Crystal  Space group  System  Functional  Remark  Vacuum work function [eV]  experiment
SrPdNiZn(112̄0)  R3m  8.5 Å film  N12  -  3.10  -
RuAl₃(001)  P4₂/mnm  9.8 Å film  TPSS  -  3.88  -
W₃RuIr₂(101)  P4/mmm  8.0 Å film  HSE12s  -  4.63  -
AuAl(101)  P4/nmm  8.8 Å film  rMS-RPBEl  -  4.23  -
ScNi₂B₂C(100)  I4/mmm  6.7 Å film  r2SCAN+rVV10  -  4.46  -
CuBr₂  C2/m  sheet, 1 layer  rev-vdW-DF2  -  6.13  -
NdRh₂Ge₂(100)  I4/mmm  4.1 Å film  PBEsol  -  4.11  -
LaYRuCu(110)  F4̄3m  9.8 Å film  r2SCAN  -  2.89  -
Ta₂WCu  -  (110) film, about 9 Å thick, with Pt for the outermost Cu  LDA  -  4.79  -
PtTe₂  P6₃mc  sheet, 3 layers  r2SCAN+rVV10  doubtful  4.42  PtTe2 (1T, P-3m1): work function 4.65 eV (single crystal, (001) face, ultraviolet photoelectron spectroscopy)
LaZnSi(100)  I4̄m2  6.3 Å film  r2SCAN+SOC  -  3.34  -
ZrReSe₄  C2/m  sheet, 1 layer  MS-PBEl  -  5.27  -